Simulation summary

Sc2HfZrCo4In2 (Amm2) by DFT-LDA => mass per unit volume 8.711 g/cm^3, mean nearest-neighbour distance 2.546 angstrom, unit-cell edge length a 3.269 angstrom, unit-cell parameter b 9.962 angstrom, length of lattice vector c 9.658 angstrom, mean nearest-neighbour (NN) distance of zirconium for a coordination number of 6 2.626 angstrom
rhombohedral Cd2SeTe(11-20) surface (R3m), 6.7 Å thick film by GGA-PBEsol => mean nearest-neighbour distance 2.642 angstrom, vertical distance between the film's topmost and bottommost nuclei 5.021 angstrom, min. internuclear distance 2.575 angstrom
monoclinic SnGeSe2S2 (C2) by GGA-PBEsol (remark: doubtful) => directional harmonic mean hole mass ⟨1/mh*⟩⁻¹ 0.696 m_0
Mo4S7Se (P3m1) by PBE+D3(BJ) => unit-cell edge length a 3.165 angstrom, length of lattice vector c 24.34 angstrom
PbZrS3 (Pnma), (010) surface, 5.6 Å film by DFT-LDA => mean nearest-neighbour distance 2.466 angstrom, vertical distance between the film's topmost and bottommost nuclei 5.932 angstrom, min. internuclear distance 2.351 angstrom
tetragonal NiFe(110) surface (P4/mmm), 3.4 Å thick film by GGA-PBEsol => magnetic moment per atom 1.77 Bohr magnetons per atom
monoclinic In2GaAl3P6 (Cm) by rev-vdW-DF2 (remark: doubtful: it includes the strain energy of another functional's geometry) => mixing enthalpy with respect to R3m GaAlP2 and R3m InAlP2 -1.222 meV per atom
tetragonal RhO2(110) surface (P4_2/mnm), 9.5 Å thick film by r²SCAN => mean nearest-neighbour distance 1.939 angstrom, vertical distance between the film's topmost and bottommost nuclei 8.778 angstrom, min. internuclear distance 1.888 angstrom
trigonal In6SbAs2P3(10-10) surface (P31m), 13.0 Å thick film by r²SCAN => EA 3.99 eV
orthorhombic CsAlH4, Ge-for-Al substitution (Ge_Al), sublattice concentration 1/4 by GGA-PBE (remark: doubtful) => ΔE_sub 2.04 eV
tetragonal CoNiCu(100) surface (I4mm), 4.9 Å thick film by GGA-PBE => magnetic moment per atom 0.79 Bohr magnetons per atom
HfTiSi2, thin (010)-oriented layer, thickness t ≈ 10 Å (ordered-cell indices), Nb substitution at the outermost Hf sites by GGA-PBE => mean nearest-neighbour distance 2.506 angstrom, height difference Δz between the highest and lowest atoms 9.234 angstrom, separation between a replacement atom and the closest atom in the rest of the thin film 2.476 angstrom
rhombohedral SrPbF4(11-20) surface (R-3m), 6.3 Å thick film by HSE06@PBE => EA 1.29 eV
cubic In3W (Fm-3m) by PET-OMat-S (machine-learned potential) => E_form 0.90 eV/atom
monoclinic Zr2PtNi(010) surface (P2_1/m), 6.3 Å thick film by MACE-MPA-0 (machine-learned potential) => surface energy σ 1.70 J/m²
wurtzite BN(10-10) surface, 11.1 Å thick film by HSE => valence band maximum below the vacuum level 7.28 eV
InAlAsSb (P3m1), Sn substituting for As (next to 4 Al), 16.7% Sn by r²SCAN => unit-cell edge length a 4.343 angstrom, length of lattice vector c 21.66 angstrom, ⟨d⟩ from the doped site to its 4 NNs 2.703 angstrom, volume change per atom 2.052 %
Au, thin (111)-oriented layer, approx. thickness 12 Å, Pt instead of the outermost Au by r²SCAN => DOS within ~0.2 eV of EF 0.439 states/eV per atom
trigonal ScGaAlN3 (P3m1) by r²SCAN => volume per atom 12.1 Å³/atom
tetragonal AgFeAs(001) surface (P4/nmm), 12.0 Å thick film by r²SCAN (remark: doubtful) => work function 3.50 eV
orthorhombic ZrO2(010) surface (Pnma), 5.1 Å thick film by PBE0@PBE => computed electronic band gap 5.99 eV [experimental value: bulk ZrO2 (P21/c): band gap 5.5 eV]
orthorhombic Pd4ZnAl (Pmn2_1) by GGA-PBE (remark: doubtful: it includes the strain energy of another functional's geometry) => E_form -0.63 eV/atom
rhombohedral Mg2SSe (R3m) by LAK => computed max. energy gap near EF 3.829 eV, computed HOMO-LUMO gap 3.829 eV
CsCl-type FeRh, Mn-for-Fe substitution (Mn_Fe), 6.25% Mn doping by GGA-PBE => unit-cell edge length a 3.016 angstrom, ⟨d⟩ from the doped site to its 8 NNs 2.635 angstrom, volume change per atom 0.407 %
orthorhombic Co2Ni2CuPd3 (Pmm2) by GGA-PBE => mass per unit volume 10.00 g/cm^3, mean nearest-neighbour distance 2.538 angstrom, unit-cell edge length a 2.693 angstrom, unit-cell parameter b 3.504 angstrom, length of lattice vector c 10.87 angstrom, mean nearest-neighbour (NN) distance of copper for a coordination number of 12 2.682 angstrom
monoclinic In4Se3S (C2/m), 2D sheet, 2 layers thick by PBEsol+D3 => cleaving energy 0.39 J/m²
trigonal Al2NP(11-20) surface (P3m1), 10.5 Å thick film by GGA-PBEsol => valence band maximum below the vacuum level 5.04 eV
rhombohedral MgNiO2 (R-3m), neutral O self-interstitial (O_i), 28 atoms per supercell by GGA-PBEsol => net spin magnetisation per cell 14 μB, largest single-site spin moment (m_max) 1.522 μB
monoclinic Bi2InSbTe6 (Cm) by PET-OMAD-S+D3(BJ) (machine-learned potential) => frequency of the lowest Γ-point optical mode (negative values denote imaginary frequencies) 34.45 cm^-1
rhombohedral BiSbSe3 (R3m) by GGA-PBE (remark: doubtful: it includes the strain energy of another functional's geometry) => E_form -0.30 eV/atom
monoclinic W2Mo2SSe7 (Cm), neutral S-on-Se antisite defect (S_Se) (site 5 of 7), 24 atoms per supercell, pure elements as reference by r2SCAN+D3(BJ) (remark: doubtful: it includes the strain energy of another functional's geometry) => ΔEf -0.52 eV
FePtNi (Cm), neutral C interstitial, 36-atom cell by GGA-PBE => DOS within ~0.4 eV of EF 0.945 states/eV per atom, electron spin polarization in an energy window around EF -47.17 %, net spin magnetisation per cell 44.32 μB, largest single-site spin moment (m_max) 2.938 μB